Simulation summary

When Fe₂SSe₃ in #7 is calculated with r²SCAN+rVV10, the V/N is 15.5 Å^3/atom.
We ran r²SCAN+rVV10 on zirconium diiodide in #194 and found that its V/N is 31.1 Å^3/atom. Experiment gives ZrI2 (P21/m) a volume of 31.61 Å³/atom (diffraction).